Calculated properties

compound, space group, case, experimental value, functional, result
MoSSe, P-6m2, "neutral S vacancy, 24-atom cell", "MoSSe (P3m1): optical gap = 1.78 eV (film, 1 layer, 0 K, photoluminescence of the neutral exciton)", HSE06, calculated widest gap near the Fermi level 0.453 eV; calculated gap between filled and empty levels 0.453 eV
(111)-oriented antifluorite Li2O surface, -, 7.9 Å thick film, -, PBEsol, ionization energy 4.0 eV
rutile-type SiO2, -, "fluorine-on-oxygen substitution, (001)-oriented, in-plane biaxial strain of +1%, 1 of 16 sites doped", -, PBE, lattice constant a 4.276 Å; lattice constant c 2.744 Å; mean distance from the doped site to its 3 nearest neighbours 1.969 Å; change in volume per atom 2.451 %
(100)-oriented tetragonal Pb4SnSe5 surface, #139, 8.8 Å thick film, -, PBE, electron affinity 3.6 eV